Simulation summary

Formula; Space group; System; observed; Theory; Calculated electronic band gap [eV]
Al1 B1 Ga1 P3; P3m1; -; -; LAK; 1.6
KCdAs; P4/nmm; -; -; HSE06; 0.9
rock-salt BaTe; -; uniaxially strained by +1.5% along [110], zero transverse strain; -; rSCAN; 1.9
LiF; Fm-3m; -; band gap 14.2 eV (bulk); PBEsol; 9.1
Cd2 Mg1 S3; Imm2; -; -; HSE06@PBE; 2.7
C15 HfZn2; Fd-3m; -; band gap 0 eV (cubic Laves, MgCu2 type, a metal, no gap); LDA; 0.0
BN; P-6m2; +3% biaxial strain in the (0001) plane, other dimensions held; unstrained BN (P-6m2): optical gap 6.04 eV (deep-UV cryogenic micro-photoluminescence of the exciton); rev-vdW-DF2; 4.2
ordered Cd0.5Zn0.5S; P-4m2; -; -; GW (G0W0 from PBE); 2.3
ordered Ta0.5Nb0.5N; P-6m2; 1/1 superlattice; -; rSCAN; 0.0
Cu2 In1 Sn1; P-6m2; fixed AgCu2Sn cell; -; PBE; 0.0
antifluorite Rb2Se; Fm-3m; -1.2% biaxial strain in the (001) plane; -; GW (G0W0 from PBE); 3.3
Na; Im-3m; under an applied pressure of 4 GPa; Na (bcc, Im-3m) at ambient pressure: band gap 0 eV (a metal, no gap); PBE; 0.0
N2 Rb1; I4/mmm; -; -; r2SCAN; 0.0
Mg2Si; Fm-3m; -1.6% biaxial strain in the (001) plane; unstrained Mg2Si (Fm-3m): band gap 0.77 eV (extrapolated to 0 K); HSE06; 0.5
ordered Nb0.25Ta0.75; P4/mmm; fixed NbMo3 cell; -; PBEsol; 0.0
ordered Cd0.5Zn0.5Te; P3m1; fixed HgZnTe2 cell; -; r2SCANh; 1.8
A-La2O3; -; +0.5% axial strain in the [11-20] direction; unstrained La2O3 (P-3m1): band gap 6.0 eV (approximate); HSE06@PBE; 5.7
YGaN2; P-4m2; -1% biaxial strain in the (001) plane; -; r2SCAN; 0.8
ordered Mg0.5Zn0.5Se; P3m1; -; -; PBE; 1.7
c-BAs; -; -; band gap 1.81 eV (cubic); HSE06@PBE; 1.8
S2 Tl1 Y1; R-3m; fixed KYS2 cell; -; HSE06@PBE; 2.1
Cu1 Ru1 Ti2; P4/mmm; -; -; PBEsol; 0.0
2H-SnS2; P-3m1; -0.5% biaxial strain in the (0001) plane; SnS2 (P-3m1): band gap 2.1 eV (n-type); B3LYP; 2.5
Cu2 Pt1 W1; P4/mmm; -; -; PBEsol; 0.0